DFT results

## CdRh₂Sn [Fm3̄m, cubic]
HISS results
calculated band gap E_g: 0.00 eV

## Cs₂CaI₄ [I4/mmm, tetragonal]
DD-RSH-CAM results
calculated band gap E_g: 6.25 eV

## NbNiB [P6̄2m, hexagonal]
HSE06 results
calculated band gap E_g: 0.00 eV

## Ba₂Cd₂P₂O [I4/mmm, tetragonal]
HSE06 results
calculated band gap E_g: 0.35 eV

## NaAuI₂ [P6₃/mmc, hexagonal]
HSE06 results
calculated band gap E_g: 3.63 eV

## HfVTi₂N₄ [Pmmm, orthorhombic]
HSE06 results
calculated band gap E_g: 0.00 eV

## WPtRu [P4/nmm, tetragonal], on the lattice of WPtCu
HSE06 results
calculated band gap E_g: 0.00 eV

## CrSe₂ [Cmcm, orthorhombic]
PBEsol+DMFT results
calculated band gap E_g: 0.32 eV
lab value: CrSe2 (1H (trigonal prismatic) monolayer, P63/mmc): band gap 0.75 eV (monolayer, film, nanostructure, scanning tunneling spectroscopy)

## Mg₄PbSiO₈ [P3m1, trigonal]
TPSS results
calculated band gap E_g: 1.96 eV

## Ti₃Se₂S₄ [C2/m, monoclinic], at 4 GPa
HSE06+D3(BJ) results
calculated band gap E_g: 0.00 eV

## Ga₂AlPSb₂ [P3m1, trigonal], -1.5% uniaxial strain along [1-100]
r²SCAN-L results
calculated band gap E_g: 0.00 eV

## Mn₃PdC [Pm3̄m, cubic]
HISS results
remark: not the ground state
calculated band gap E_g: 0.00 eV

## Nb₆TaZn [I4/mmm, tetragonal]
HSE06 results
calculated band gap E_g: 0.00 eV

## Ca₄H₆BrCl [C2/m, monoclinic], +1.5% biaxial strain in the (010) plane, other dimensions held
HSE06 results
calculated band gap E_g: 2.55 eV

## YPd₅Ge [P4/mmm, tetragonal]
r2SCAN results
calculated band gap E_g: 0.00 eV

## Ta₂MoCO₂ [Pm, monoclinic], on the lattice of Ta2MoCN2
HSE06 results
calculated band gap E_g: 0.00 eV

## SrCa₃S₄ [P4/mmm, tetragonal]
vdW-DF2 results
calculated band gap E_g: 2.57 eV

## CePdP [P6₃/mmc, hexagonal]
PBEsol results
calculated band gap E_g: 0.00 eV

## L12 Pt₃Ti
PBEsol results
calculated band gap E_g: 0.00 eV

## La₃BiS₃ [C2/m, monoclinic]
HISS results
calculated band gap E_g: 1.50 eV

## GePb₂Si₂C₄Sn [P1, triclinic], +0.5% uniaxial strain along [001]
OFR2 results
calculated band gap E_g: 0.46 eV

## NiTe5 [Cmmm], at 1.5 GPa
r²SCAN-L results
calculated band gap E_g: 0.00 eV

## Cd₅PbSSe₅ [R3, rhombohedral]
HSE06 results
calculated band gap E_g: 1.13 eV

## PbZn₄SeTe₄ [R3m, rhombohedral], on the lattice of CdZn4SeTe4
HSE06 results
calculated band gap E_g: 1.32 eV